{"compound": "Sn3S2Se4", "space_group": "C2/m", "method": "PET-OMat-S (machine-learned potential)", "remark": "doubtful: it includes the strain energy of another functional's geometry", "energy of formation [eV per atom]": -0.33}
{"compound": "W2S3Se", "space_group": "P3m1, No. 156", "method": "PET-MAD-S 1.6 (machine-learned potential)", "remark": "doubtful: it includes the strain energy of another functional's geometry", "energy of formation [eV per atom]": -0.58}
{"compound": "TiMo3Al2C2", "space_group": "P3m1, No. 156", "method": "PBEsol", "energy of formation [eV per atom]": -0.40}
{"compound": "Y2TaNbO8", "space_group": "Pnc2", "method": "MACE-MPA-0 (machine-learned potential)", "energy of formation [eV per atom]": -3.18}
{"compound": "Ga2PAs", "space_group": "C2, No. 5", "method": "PBE", "energy of formation [eV per atom]": -0.38}
{"compound": "CoPt3Ge2Si2", "space_group": "P4mm", "method": "PBE", "remark": "doubtful: it includes the strain energy of another functional's geometry", "energy of formation [eV per atom]": -0.36}
{"compound": "hexaindium heptasulfide", "space_group": "P2_1/m, No. 11", "method": "PBEsol", "energy of formation [eV per atom]": -0.55}
{"compound": "NbSiC2", "space_group": "P3m1", "method": "PBEsol", "energy of formation [eV per atom]": 0.03}
{"compound": "Pb2AlTaO6", "space_group": "P4/mmm, No. 123", "method": "LAK", "energy of formation [eV per atom]": -2.55}
{"compound": "TaWSe4", "space_group": "P-3m1, No. 164", "method": "LDA", "remark": "doubtful: it includes the strain energy of another functional's geometry", "energy of formation [eV per atom]": -0.70}
{"compound": "WPtS2Se2", "space_group": "C2/m, No. 12", "method": "revTPSS", "remark": "doubtful: it includes the strain energy of another functional's geometry", "energy of formation [eV per atom]": -0.19}
{"compound": "KNbO3", "space_group": "Pm-3m", "method": "PBE", "energy of formation [eV per atom]": -2.61, "observed": "KNbO3 (orthorhombic perovskite, Amm2): formation enthalpy = -1336 kJ/mol (powder, 298 K, oxide melt solution calorimetry with thermochemical cycle)"}
{"compound": "Hf2NbCN2", "space_group": "Imm2, No. 44", "method": "WC", "remark": "doubtful: it includes the strain energy of another functional's geometry", "energy of formation [eV per atom]": -1.43}
{"compound": "Pb3C2Ge", "space_group": "P6_3mc, No. 186", "method": "r2SCAN", "energy of formation [eV per atom]": 1.13}
{"compound": "WSiC2", "space_group": "P3m1, No. 156", "method": "PET-MAD-S 1.6 (machine-learned potential)", "energy of formation [eV per atom]": 0.16}
{"compound": "Sb2Al2P3As", "space_group": "Amm2, No. 38", "method": "PET-OMat-S (machine-learned potential)", "energy of formation [eV per atom]": 0.00}
{"compound": "Ga3AlN2P2", "space_group": "P3m1", "method": "PBEsol", "energy of formation [eV per atom]": -0.38}
{"compound": "TiMg", "space_group": "P4/mmm, No. 123", "method": "PBE", "energy of formation [eV per atom]": 0.21}
{"compound": "lithium bismuthate", "space_group": "R-3, No. 148", "method": "PBE", "energy of formation [eV per atom]": -1.20}
{"compound": "SnSSe", "space_group": "C2", "method": "TPSS", "remark": "doubtful: it includes the strain energy of another functional's geometry", "energy of formation [eV per atom]": -0.43}
{"compound": "LiCuSn", "space_group": "P6_3/mmc, No. 194", "method": "MACE-MPA-0 (machine-learned potential)", "energy of formation [eV per atom]": -0.22}
{"compound": "Nb2CN", "space_group": "Fd-3m, No. 227", "method": "SevenNet-0 (machine-learned potential)", "energy of formation [eV per atom]": -0.77}
{"compound": "Sr3ZrTi2O9", "space_group": "P-3m1, No. 164", "method": "PBE", "remark": "doubtful: it includes the strain energy of another functional's geometry", "energy of formation [eV per atom]": -3.15}
{"compound": "In8P7As", "space_group": "Fmm2, No. 42", "method": "PET-OMAD-S (machine-learned potential)", "energy of formation [eV per atom]": -0.20}